| compound | symmetry | system | method | result | experimental value |
|---|---|---|---|---|---|
| Au | Im-3m | - | PBEsol | volume 17.1 Å³/atom | Au (Fm-3m): volume = 16.96 Å³/atom (diffraction) |
| GeScInSe4 | #119 | +2% biaxial strain parallel to (001) | revPBE | volume 27.0 Å³/atom | - |
| InCd | #65 | - | PBEsol+D3 | density of states at the Fermi level 0.429 states/eV per atom | - |
| SnSi5C6 | #156 | +1.5% biaxial strain parallel to (10-10) | HSE06@PBE | calculated smallest direct gap 3.368 eV | - |
| ordered Mg0.75Zn0.25O | #221 | external pressure of 5 GPa | r2SCAN | static dielectric constant 11.2 | - |
| ScInGaAlS6 | R3 | - | PBE | volume 20.1 Å³/atom | - |
| L12 Ni3Fe | Pm-3m | - | RPBE | magnetic moment 1.23 μB/atom | saturation moment per atom = 1.2 μB (Cu3Au type, ordered, approximate) |
| AlIn5P6 | #8 | -3% [001] uniaxial strain, lateral dimensions fixed | PBEsol | calculated smallest direct gap 0.939 eV | - |
| NaCl-type zirconium monophosphide | - | - | WC | density of states within about 0.2 eV of the Fermi level 0.469 states/eV per atom; mean Fermi velocity 7.790 10⁵ m/s | - |
| CdHgTe2 | P-4m2 | +2% uniaxial strain along [100] | HSE06 | calculated smallest direct gap 0.486 eV | - |
| MnMgTe2 | #115 | +2.4% axial strain in the [001] direction | LDA | largest spin moment on one atom 3.989 μB | - |
| ZrSiC2 | #156 | ordering with P3m1 symmetry, 12% of pairs unlike | PBEsol | volume 13.2 Å³/atom | - |